Calculated properties

Mn2Nb2O7 [#12]
functional: PBEsol
remark: not the ground state
energy of formation: -2.19 eV/atom

ScGaO3 (001) surface [#62], 7.5 Å thick layer
functional: r2SCAN
electron affinity: 3.39 eV

La2CdSnO6 [P21/c]
functional: PBE
remark: doubtful
hole mass (harmonic mean over directions): 1.046 m_e

SnSiO4 [Cmmm], neutral Sn vacancy, 24-atom cell
functional: PBEsol
remark: doubtful: the moment doesn't fit the electron count, so bands are partly filled on this k-mesh
net spin moment of the cell: 1.345 μB
largest spin moment on one atom: 0.179 μB

ordered In0.5Ga0.5S [#160]
functional: rev-vdW-DF2
energy of formation: -0.64 eV/atom

NbWMo2S8 [#25], neutral native tungsten interstitial (W_i), pure-element reservoirs, 24-atom supercell
functional: PBE+D3(BJ)
defect formation energy: 1.00 eV

BaFe2S4 (100) surface [#87], 3.6 Å thick layer
functional: LDA
remark: doubtful
surface energy: 0.51 J/m2

hexagonal CdTe (10-10) surface, 4.0 Å thick layer
functional: PBEsol
mean distance to the nearest neighbour: 2.755 Å
distance between the film's outermost nuclei: 2.092 Å
shortest distance between two atoms: 2.755 Å

wurtzite BP (11-20) surface, 8.0 Å thick layer
functional: PBE+D4
ionization energy: 5.76 eV

Th4O4SeS3 [#107]
functional: PBEsol
volume: 17.6 Å³/atom

rutile GeO2 [P42/mnm], Si substituting for Ge, 1 in 8
functional: PBE
calculated widest gap near the Fermi level: 1.532 eV
calculated gap between filled and empty levels: 1.532 eV
expt.: undoped GeO2 (rutile, P42/mnm): band gap 4.68 eV (10 K, optical absorption)

Co2AgCu [#8]
functional: PBEsol
lattice constant a: 8.394 Å
lattice constant b: 2.582 Å
lattice constant c: 4.619 Å
density: 9.744 g/cm³
mean distance to the nearest neighbour: 2.463 Å
β of the conventional cell: 99.95 °

Sn4S5TeSe2 [Cm]
functional: PET-OMat-S (machine-learned potential)
energy of formation: -0.33 eV/atom

InAlO3 [#167]
functional: PBE
mean electron mass: 0.24 m_e

YS, film with its surfaces parallel to the (001) planes, slab thickness of about 11 Å
functional: HSE06
calculated band gap: 0.00 eV

CoNi2Si6 [#71]
functional: PBE
lattice constant a: 3.816 Å
lattice constant b: 5.399 Å
lattice constant c: 11.43 Å
density: 4.864 g/cm³
mean distance to the nearest neighbour: 2.323 Å
shortest distance between two atoms: 2.315 Å

Ni2InSb (100) surface [#31], 3.8 Å thick layer
functional: r2SCAN
work function: 4.35 eV

Ga2NAs (11-20) surface [#156], 3.6 Å thick layer
functional: PW91
electron affinity: 3.17 eV

Hf2Sn2Se3S5 [#8]
functional: PET-OMAD-S+D3(BJ) (machine-learned potential)
energy of formation: -1.00 eV/atom

HfWO4 [#4]
functional: PET-OMAD-S (machine-learned potential)
shear modulus (Hill average): 106.4 GPa
Young's modulus (Hill average): 278.9 GPa
Poisson's ratio (Hill average): 0.311
longitudinal speed of sound in a polycrystal: 5.944 km/s
transverse speed of sound in a polycrystal: 3.114 km/s
elastic Debye temperature: 469.7 K

zinc-blende GaAs [F-43m]
functional: MS2
calculated band gap: 0.53 eV
expt.: band gap 1.42 eV (300 K, bulk)

PdNi2 [P-3m1]
functional: PBEsol
density of states within about 0.2 eV of the Fermi level: 1.646 states/eV per atom
mean Fermi velocity: 2.579 10⁵ m/s
spin polarisation near the Fermi level: -77.41 %
largest spin moment on one atom: 0.786 μB
shear modulus (Hill average): 86.74 GPa
Young's modulus (Hill average): 228.7 GPa

SnPbZrTiO6 [Pmm2]
functional: HSE06
remark: doubtful: it includes the strain energy of another functional's geometry
energy of mixing from Pb2ZrTiO6 and Sn2ZrTiO6 in the P4mm structure: -1.423 meV/atom

Sc2InN3 (100) surface [#12], 9.6 Å thick layer
functional: PBE
calculated band gap: 0.00 eV